- γ-HMnO2 in P2_1/c, monoclinic, under an applied pressure of 16 GPa: MS2 largest atomic spin magnetic moment 3.466 Bohr magnetons
- ordered W0.5Mo0.5Te2 in P-6m2, hexagonal, +1.6% [1-100] uniaxial strain, lateral dimensions fixed: vdW-DF-cx total energy per atom referenced to zero strain 2.946 meV/atom, uniaxial stress σ (positive in tension) 2.104 GPa
- ordered Ge0.5Si0.5O2 in Cmmm, orthorhombic: r2SCAN calculated energy band gap 3.44 eV
- B3PSb2 in P3m1, trigonal, (0001) plane strained biaxially by -1%: PBEsol strain component in the direction normal to (0001) 0.292 %
- ordered Ta0.5Nb0.5Co3 in P4/mmm, tetragonal, (001) plane strained biaxially by +0.8%: LDA calculated energy band gap 0.00 eV
- Fe3PtNi8 in C2/m, monoclinic: WC net magnetization 1.18 μ_B/atom
- AuBiCl4 in Cmmm, at 3 GPa: LDA (VWN) calculated direct band gap 0.932 eV
- ordered Mg0.25Hg0.5Zn0.25O in Pmmm, orthorhombic: PBE mean density of states in a window of roughly ±0.2 eV centred on EF 0.154 states/eV per atom
- cubic perovskite YAlO3 in Pm-3m: PBEsol+D3(BJ)-ATM (remark: without LO-TO splitting) top zone-centre optical mode 812 1/cm
- AuAg3In3Ga in Amm2, orthorhombic: AM05 formation energy -0.04 eV atom⁻¹
- ordered In0.5Ga0.5P0.5As0.5 in Cm, monoclinic: PBEsol formation energy -0.26 eV atom⁻¹
- Pb2HfTiO6 in Fm-3m, +1.2% uniaxial strain along [110]: PBEsol (remark: doubtful) me* 0.77 m₀
- ordered Sn0.5Si0.5C in P6_3mc, hexagonal: PBE+D3(BJ) (remark: without LO-TO splitting) top zone-centre optical mode 878 1/cm
- fluorite-type SrCl2: PBE lowest optical-branch frequency at the BZ center (negative for an imaginary mode) 125.7 1/cm, average electronic part of the relative permittivity 2.878, long-wavelength index of refraction (isotropic average) 1.696, birefringence n∥ − n⊥ relative to the optic axis 0.000 [lab value: electronic permittivity 2.72 (fluorite, low temperature), refractive index 1.6]
- MgScAlO4 in R3m, at 2 GPa: PBEsol lowest optical-branch frequency at the BZ center (negative for an imaginary mode) 141.1 1/cm
- IrCoAl2 in P4/mmm: PET-OMat-S (machine-learned potential) formation energy -0.78 eV atom⁻¹
- SnBi2Te4, freestanding sheet: HSE06@PBE ionization energy 5.12 eV
- Ba2RuTaO6 in P4/mmm, tetragonal: r2SCAN mean density of states in a window of roughly ±0.2 eV centred on EF 0.199 states/eV per atom, spin polarization P close to the Fermi level -79.29 %, largest atomic spin magnetic moment 0.649 Bohr magnetons
- 2H-MoTe2, (0001) plane strained biaxially by -2%: GW (G0W0 from LDA) calculated direct band gap 1.415 eV [lab value: MoTe2 (P63/mmc): smallest direct gap 1.06 eV (roughly, as the A exciton's energy, at an unstated temperature, by spectroscopic ellipsometry, on exfoliated multilayer flakes)]
- ordered MoS1.5Se0.5 in P3m1, trigonal: HSE06@PBE calculated direct band gap 1.964 eV
- SrReH9 in P6_3/mmc, hexagonal: r2SCAN calculated energy band gap 4.14 eV
- CdPbSi2O7 in C2, monoclinic: PBEsol average distance from the Pb site to its 6 nearest neighbors 2.173 Å
- CoNiCu2 in R-3m, rhombohedral: MACE-MPA-0 (machine-learned potential) polycrystalline shear modulus in the Voigt-Reuss-Hill approximation 74.48 GPa, Hill-averaged Young's modulus 194.2 GPa, elastic modulus C11 304.8 GPa, elastic modulus C12 128.5 GPa, elastic modulus C13 80.53 GPa, elastic modulus C33 299.1 GPa
- L12 Fe3Ga, +3% [001] uniaxial strain, lateral dimensions fixed: LDA mean density of states in a window of roughly ±0.2 eV centred on EF 0.586 states/eV per atom, average vF 2.535 10⁵ m/s, spin polarization P close to the Fermi level -11.14 %, largest atomic spin magnetic moment 2.261 Bohr magnetons [lab value: unstrained Fe3Ga (Fm-3m): ordered moment 1.5 μB (for Fe, 298 K, site A)]